Simulation summary

DFT (r2SCAN) run on C14 YMg2 [P63/mmc, hexagonal] finished: electrical resistivity along the a axis at 300 K = 37 micro-ohm cm, electrical resistivity along the c axis at 300 K = 46 micro-ohm cm
DFT (r2SCAN) run on HoIrSn [P-62m, hexagonal] finished: electrical resistivity along the a axis at 300 K = 80 micro-ohm cm, electrical resistivity along the c axis at 300 K = 34 micro-ohm cm
PBEsol + SOC run on TaSiAs [P4/nmm] finished: electrical resistivity along the a axis at 300 K = 54 micro-ohm cm, electrical resistivity along the c axis at 300 K = 52 micro-ohm cm [experimental value: TaSiAs (P4/nmm): resistivity = 310 μΩ cm (nanostructure, 620 nm, in the basal plane, 300 K, four-terminal resistance), resistivity = 154 μΩ cm (nanostructure, 255 nm, 300 K, four-terminal resistance)]
DFT (r2SCAN) run on Sr4GaSi3 [Pmm2] finished: electrical resistivity along the a axis at 300 K = 30 micro-ohm cm, electrical resistivity along the b axis at 300 K = 30 micro-ohm cm, electrical resistivity along the c axis at 300 K = 1700 micro-ohm cm
DFT (r2SCAN) run on Sc2CoAl4Ge2 [I4/mmm] finished: electrical resistivity along the a axis at 300 K = 18 micro-ohm cm, electrical resistivity along the c axis at 300 K = 58 micro-ohm cm
PBEsol + SOC run on BaPtSi3 [I4mm] finished: electrical resistivity along the a axis at 300 K = 22 micro-ohm cm, electrical resistivity along the c axis at 300 K = 34 micro-ohm cm
DFT (r2SCAN) run on Sc3As2S [P-3m1, trigonal] finished: electrical resistivity along the a axis at 300 K = 19 micro-ohm cm, electrical resistivity along the c axis at 300 K = 19 micro-ohm cm
DFT (r2SCAN) run on WRu3 [P63/mmc] finished: electrical resistivity along the a axis at 300 K = 37 micro-ohm cm, electrical resistivity along the c axis at 300 K = 19 micro-ohm cm
DFT (PBEsol) run on YRhB4 [Pbam, orthorhombic] finished: electrical resistivity along the a axis at 300 K = 34 micro-ohm cm, electrical resistivity along the b axis at 300 K = 32 micro-ohm cm, electrical resistivity along the c axis at 300 K = 60 micro-ohm cm
DFT (r2SCAN) run on V2C [P-3m1, trigonal] finished: electrical resistivity along the a axis at 300 K = 26 micro-ohm cm, electrical resistivity along the c axis at 300 K = 21 micro-ohm cm
PBEsol + SOC run on LaOs2Si2 [I4/mmm, tetragonal] finished: electrical resistivity along the a axis at 300 K = 31 micro-ohm cm, electrical resistivity along the c axis at 300 K = 13 micro-ohm cm
DFT (r2SCAN) run on Ca2NiPdZn [Imm2, orthorhombic] finished: electrical resistivity along the a axis at 300 K = 7.9 micro-ohm cm, electrical resistivity along the b axis at 300 K = 15 micro-ohm cm, electrical resistivity along the c axis at 300 K = 14 micro-ohm cm
DFT (r2SCAN) run on TiGa2 [I41/amd, tetragonal] finished: electrical resistivity along the a axis at 300 K = 18 micro-ohm cm, electrical resistivity along the c axis at 300 K = 30 micro-ohm cm
DFT (r2SCAN) run on ThPtGa [P-62m, hexagonal] finished: electrical resistivity along the a axis at 300 K = 55 micro-ohm cm, electrical resistivity along the c axis at 300 K = 32 micro-ohm cm
DFT (r2SCAN) run on Sc3Rh5B2 [P4/mbm] finished: electrical resistivity along the a axis at 300 K = 29 micro-ohm cm, electrical resistivity along the c axis at 300 K = 8.9 micro-ohm cm
DFT (r2SCAN) run on Y3As2S [Immm, orthorhombic] finished: electrical resistivity along the a axis at 300 K = 17 micro-ohm cm, electrical resistivity along the b axis at 300 K = 16 micro-ohm cm, electrical resistivity along the c axis at 300 K = 17 micro-ohm cm